Calculated properties

Within PBEsol, B3P2N (Cmc21) is found to have an electron band mass of 0.36 m_e. A neutral W vacancy (site 1 of 4) in W4Se7Te (P3m1) (36-atom cell) was studied in r2SCAN+rVV10 (remark: doubtful), where its cell spin magnetic moment equals 0.319 μ_B and its maximum spin magnetic moment on a single atom equals 0.095 μ_B. the ordered In0.5Ga0.5As0.75Sb0.25(11-20) surface (R3m, #160) (film thickness 4.2 Å) was studied in PET-MAD-S 1.6 (machine-learned potential), where its surface energy σ equals 0.47 J/m2. ordered SnGe2PbSe0.5S3.5 (Cm, #8) was studied in rVV10, where its electron band mass equals 0.34 m_e. The (11-20) surface of PbSi7 (R3m) (3.9 Å film) was studied in r2SCAN+SOC, where its electronic density of states near the Fermi level (within about 0.2 eV) equals 0.301 states/eV per atom. hafnium diselenide (P-3m1, #164) (-3% biaxial strain in the (0001) plane) was studied in rev-vdW-DF2, where its calculated energy gap between occupied and unoccupied states equals 0.000 eV. A neutral missing Ti atom in tetragonal perovskite barium titanium oxide (simulation box of 40 atoms) was studied in HSE06, where its calculated width of the largest electronic gap close to EF equals 2.354 eV, its calculated energy gap between occupied and unoccupied states equals 0.000 eV, its cell spin magnetic moment equals 4 μ_B and its maximum spin magnetic moment on a single atom equals 0.571 μ_B. Experimentally, undoped BaTiO3 (P4mm) has a band gap of 3.1 eV (powder, diffuse reflectance). Se replacing P in magnesium phosphide (Pn-3m, #224) (6.25% Se doping) was studied in r2SCAN (remark: doubtful), where its cell spin magnetic moment equals 0.181 μ_B and its maximum spin magnetic moment on a single atom equals 0.001 μ_B.